DFT results

Task: estimate the r2SCANh+SOC result for ordered In0.375Ga0.625P0.25As0.75 in #160 (external pressure of 1 GPa).
Answer: calculated energy gap 0.8 eV

Q: What does WC give for the Nb-Cr-Fe compound Nb2CrFe in #225?
A: The calculated energy gap is 0.0 eV.

Task: estimate the HSE result for Al3NAs2 in #44.
Answer: calculated energy gap 0.5 eV

Q: What does LC-ωPBE give for tetragonal silicon(IV) sulfide?
A: The calculated energy gap is 9.2 eV.

Task: estimate the HSE result for InScRbCsO4 in #10.
Answer: calculated energy gap 4.3 eV

Task: estimate the LDA result for Ta2Mo3VC3 in P3m1.
Answer: calculated energy gap 0.0 eV

Task: estimate the HSE12s result for Cr3Si-type V3Ge ([001] axis strained by -1.5%, remaining dimensions unchanged).
Answer: calculated energy gap 0.0 eV
In experiments on unstrained V3Ge (A15, Pm-3n), the band gap is 0 eV (a metal, no gap).

Q: What does HSE give for lithium iron dioxide in #12?
A: The calculated energy gap is 2.6 eV.

Q: What does DSH give for KScS2 (potassium scandium sulfide) in #164?
A: The calculated energy gap is 3.7 eV.

Task: estimate the sX-LDA result for Hg3Cd5S5Se3 in P3m1.
Answer: calculated energy gap 0.5 eV

Task: estimate the HSE result for the Hf-Zr-Rh compound Hf2Zr3Rh in #166.
Answer: calculated energy gap 0.0 eV

Task: estimate the GGA-PBEsol result for BaNi4O8 (barium nickel oxide) in #166.
Answer: calculated energy gap 0.0 eV

Task: estimate the r2SCAN50 result for InGa2Al3Sb6 (indium gallium aluminum antimonide) in #156 (biaxially strained by -1% in the (11-20) plane).
Answer: calculated energy gap 2.8 eV

Task: estimate the HSE result for Nb4N3 (niobium nitride) in #65.
Answer: calculated energy gap 0.0 eV
Experimentally, NbN0.75 (alloy) has a band gap of 0 eV (metallic, no gap).

Task: estimate the HISS result for Zn5In2S8 (zinc indium sulfide) in #119.
Answer: calculated energy gap 3.1 eV
In experiments on Zn5In2S8 (hexagonal), the band gap is 2.84 eV.

Task: estimate the HSE result for ScAl5N6 (scandium aluminum nitride) in #156.
Answer: calculated energy gap 4.3 eV

Q: What does DD-RSH-CAM give for Cs2KCo3Se6 (cesium potassium cobalt selenide) in #12?
A: The calculated energy gap is 2.0 eV.

Task: estimate the r²SCAN result for ordered In0.5Al0.5MoO4 in #164 (biaxially strained by -0.5% in the (0001) plane).
Answer: calculated energy gap 3.4 eV

Q: What does AM05 give for CuMg2AlS4 in I-4?
A: The calculated energy gap is 2.1 eV.

Q: What does OFR2 give for the Ni-Al compound Ni5Al3 in #65 (biaxially strained by +3% in the (010) plane)?
A: The calculated energy gap is 0.0 eV.

Task: estimate the HSE result for the Fe-Ni compound Fe5Ni in #123 (under uniaxial strain of -3% in the [001] direction) (remark: not the ground state).
Answer: calculated energy gap 0.0 eV

Q: What does SCAN0 give for InGa3N4 in P-4m2 (+2.25% uniaxial strain along [100])?
A: The calculated energy gap is 2.8 eV.
As measured, In0.25Ga0.75N (alloy, wurtzite, P63mc) has a band gap of 2.71 eV (film, spectroscopic ellipsometry).

Q: What does HSE give for Föppl-structure dilithium peroxide?
A: The calculated energy gap is 4.2 eV.
In the lab, it shows an optical gap of 3.0 eV (powder, 295 K, UV/Vis diffuse reflectance).

Task: estimate the HSE result for ordered Mg0.25Cd0.5Zn0.25O in #6.
Answer: calculated energy gap 2.1 eV